Calculated properties

Compound & Symmetry & Case & Functional & Remark & Result & measured \\
\hline
InSe & R3m & two-dimensional structure, N = 3 layers & PBE0@PBE & - & computed smallest direct gap 2.007 eV & bulk InSe (rhombohedral, R3m): smallest direct gap = 1.35 eV \\
Al$_2$CTe & R3m & (11$\bar{2}$0) facet, 12.7 Å thick layer & r2SCAN+SOC & doubtful: it includes the strain energy of another functional's geometry & surface energy 0.31 J/m² & - \\
ZrCl4 & P2/c & - & PBE+D3(BJ) & doubtful & hole mass (harmonic mean over directions) 1.854 m_e & - \\
TiPdSi2 & P21/m & (010) surface, 7.0 Å film & DFT (PBEsol) & - & mean distance to the nearest neighbour 2.418 Å; distance between the film's outermost nuclei 5.659 Å; shortest distance between two atoms 2.319 Å & - \\
4H-SnSe2 & P63mc & sheet, 2 layers & CHGNet 0.3.0+D3(BJ) (machine-learned potential) & - & cleavage energy 0.40 J/m² & - \\
CdO & Fm-3m & - & vdW-DF-C09 & - & density of states within about 0.4 eV of the Fermi level 0.053 states/eV per atom & - \\
PtBiTe & P213 & (001) surface, 6.8 Å film & DFT (PBEsol) & - & ionization energy 4.56 eV & - \\
tetragonal LaVO$_4$ & - & - & HSE06 hybrid DFT & - & computed band gap 4.55 eV & LaVO4 (monoclinic monazite, P21/c): band gap = 3.5 eV (powder) \\
BaZrAl$_4$Ge$_4$ & P2/m & - & RPBE & doubtful: it includes the strain energy of another functional's geometry & formation energy -0.19 eV per atom & - \\
Au$_3$Cu$_3$Sn$_2$ & Amm2 & neutral Au-on-Cu antisite (11-fold site), 32-atom supercell & DFT-LDA & - & density of states within about 0.4 eV of the Fermi level 0.292 states/eV per atom & - \\
TaSiCSn & Pmm2 & - & DFT (PBEsol) & - & density of states within about 0.4 eV of the Fermi level 0.507 states/eV per atom & - \\
KSr$_2$AsI$_2$ & P$\bar{6}$m2 & (11$\bar{2}$0) facet, 4.5 Å thick layer & DFT (PBEsol) & - & surface energy 0.31 J/m² & - \\
InGaSb$_2$ & Cm & (010) facet, 11.4 Å thick layer & PET-OMat-S (machine-learned potential) & - & surface energy 0.20 J/m² & - \\
AlB$_3$N$_2$P$_2$ & Cm & neutral missing B atom (site 1 of 3), 32-atom supercell & PBE+D3(BJ) & - & computed widest gap near the Fermi level 0.838 eV; computed gap between filled and empty levels 0.257 eV & - \\
BiSb$_3$Se$_2$Te$_4$ & Pm & - & PET-OMat-S+D3(BJ) (machine-learned potential) & without LO-TO splitting & highest zone-center phonon 167 cm⁻¹ & - \\
GaAs & - & - & GLLB-SC & - & computed band gap 0.47 eV & band gap = 1.43 eV (bulk) \\
SnGeSb$_2$Se$_2$Te$_3$ & Cm & - & SevenNet-0 (machine-learned potential) & - & highest zone-centre vibration of the computed cell 156.3 cm⁻¹ & - \\
Na$_3$Li$_3$Sb$_2$ & P3m1 & (11$\bar{2}$0) facet, 7.6 Å thick layer & DFT (PBE) & - & ionization energy 3.35 eV & - \\
CdHgSSe & P3m1 & - & DFT (PBEsol) & - & lattice constant a 4.230 Å; lattice constant c 6.929 Å & - \\
Hf$_2$ZrTiN$_4$Br$_4$ & Fmm2 & two-dimensional structure, N = 2 layers & PBE+D3(BJ) & - & hole mass (harmonic mean over directions) 0.367 m_e & - \\
orthorhombic GeS & - & two-dimensional structure, N = 2 layers & rev-vdW-DF2 & doubtful & cleavage energy 0.49 J/m² & - \\
NaLiAl$_2$O$_4$ & C2/m & (010) facet, 7.1 Å thick layer & HSE06@PBE & - & ionization energy 6.61 eV & - \\
WMoSSe$_3$ & Cm & two-dimensional structure, 1-layer slab & PBE+D3(BJ) & - & cleavage energy 0.56 J/m² & - \\
Ti$_4$CdAlC$_2$ & P$\bar{6}$m2 & neutral missing Al atom, 32-atom cell, μ$_i$ = μ$_i$(pure element) & DFT (PBE) & doubtful: it includes the strain energy of another functional's geometry & formation energy 2.92 eV & - \\
MgZn$_4$S$_5$ & I$\bar{4}$ & (100) facet, 17.1 Å thick layer & DFT (PBEsol) & - & ionization energy 6.05 eV & - \\
TiSn$_2$Se$_6$ & R$\bar{3}$ & neutral missing Sn atom, 36-atom supercell & PBE+D3(BJ) & - & density of states within about 0.4 eV of the Fermi level 0.560 states/eV per atom & - \\
BeBr$_2$ & Ibam & neutral missing Br atom, 30-atom supercell & PBE+D3(BJ) & - & net spin moment of the cell 1 μB; largest spin moment on one atom 0.144 μB & - \\
orthorhombic NiGe & Pnma & (010) facet, 3.5 Å thick layer & DFT (PBE) & - & work function 4.82 eV & - \\
HfZrSi2 & P21/m & (010) surface, 3.8 Å film & DFT (PBE) & - & work function 3.93 eV & - \\
PtPdSe$_2$TeS & - & two-dimensional structure & r2SCAN meta-GGA & - & lattice constant a 5.664 Å; lattice constant b 5.889 Å; mean distance to the nearest neighbour 2.377 Å; height between the outermost atoms 1.812 Å; mean distance from S to its 3 nearest neighbours 2.321 Å; mean distance from Te to its 3 nearest neighbours 2.566 Å & - \\
In$_2$GaPAs$_2$ & Cm & (010) facet, 4.2 Å thick layer & PBE0@PBE & - & ionization energy 5.97 eV & - \\
SnPbGe$_2$Si$_2$ & P1 & - & DFT (PBEsol) & - & density of states within about 0.4 eV of the Fermi level 0.227 states/eV per atom; energy of mixing from SnGeSi and PbGeSi in the Ima2 structure 15.45 meV/atom & - \\